Calculated properties

At the GGA-PBEsol level, a (010) slab of CHfK4S6 in Imm2 (11.3 Å thick film) shows an electron affinity (EA) of 3.19 eV.
According to HSE06@PBE, a (110) slab of Si (silicon) (slab thickness 3.9 Å, H-passivated) has an E_vac − E_VBM of 5.55 eV.
According to optB86b-vdW, C5Mo2TaW2 in P3m1 has an average DOS within approximately ±0.4 eV of the Fermi level of 0.294 states/eV per atom.
At the GGA-PBE level, LiMgPdHg in F-43m shows a cell parameter a of 6.520 Å.
At the PET-MAD-S 1.6 (machine-learned potential) level, CdPdTiZn in Pmm2 shows a formation energy from the elements of -0.23 eV atom⁻¹.
At the HSE06@PBE level, a nanosheet of ZrOS (zirconium oxysulfide) in P3m1 (2-layer) shows a computed minimum direct band gap of 1.717 eV.
At the PW91 level, a (11-20) slab of CdHgS2 in P3m1 (8.3 Å thick film) shows an E_vac − E_VBM of 5.93 eV.
At the PET-OMat-S (machine-learned potential) level, Br2PRbTi in P-6m2 shows a formation energy from the elements of -1.08 eV atom⁻¹.
According to r²SCAN+D3(BJ), a nanosheet of monoclinic indium monoselenide (3-layer) has a cleavage energy of 0.43 J m-2.
According to LDA, OPd4Se3 in I-42m (remark: doubtful) has an average DOS within approximately ±0.4 eV of the Fermi level of 0.571 states/eV per atom.
At the r²SCAN level, the point defect In_Pb (next to 4 S and 2 Te) in Pb6S3SeTe2 in P2/m (1 out of 12) (remark: doubtful: the moment doesn't fit the electron count, so bands are partly filled on this k-mesh) shows a total spin moment per cell of 0.539 μB and a highest spin magnetic moment among all atomic sites of 0.112 μB.
According to LDA, a (11-20) slab of C2LiMo in R-3m (4.6 Å thick film) has a WF of 5.02 eV.
At the PBE+rVV10L level, a (001) slab of CrB-type calcium monosilicide in Cmcm (7.7 Å thick film) (remark: doubtful: it includes the strain energy of another functional's geometry) shows a γ_surf of 0.95 J m-2.
At the PET-OMat-S (machine-learned potential) level, CuLi2MoO8W in P1 shows a shear modulus (VRH average) of 45.25 GPa, an isotropic Young's modulus in the Voigt–Reuss–Hill (VRH) scheme of 113.9 GPa, a largest normal-mode wavenumber at the simulation cell's Brillouin-zone center of 830.2 cm-1, an energy of mixing ΔE_mix (reference states: Li2CuW2O8 and Li2CuMo2O8, both in space group P-1) of 4.045 meV atom⁻¹, a Hill-averaged Poisson ratio of 0.258 and a longitudinal acoustic velocity (polycrystalline average) of 5.010 km s⁻¹.
At the GGA-PBEsol level, Fe6Ge6Zr in P6/mmm shows an average DOS within approximately ±0.4 eV of the Fermi level of 0.990 states/eV per atom, a DOS spin polarization near EF of -38.18 % and a highest spin magnetic moment among all atomic sites of 1.359 μB. Experiment gives Fe6Ge6Zr (P6/mmm) an ordered moment of 1.96 μB (for Fe, 2 K, powder neutron diffraction).
At the GGA-PBEsol level, the point defect N_O (site 2 of 3) in thortveitite-type indium disilicate (dopant: N, 4.76%) shows a cell parameter a of 6.648 Å, a b-axis length of 8.676 Å, a lattice constant c of 4.754 Å, an average nearest-neighbor distance at the 2-coordinate dopant site of 1.676 Å and a relative variation of the volume per atom of 0.610 %.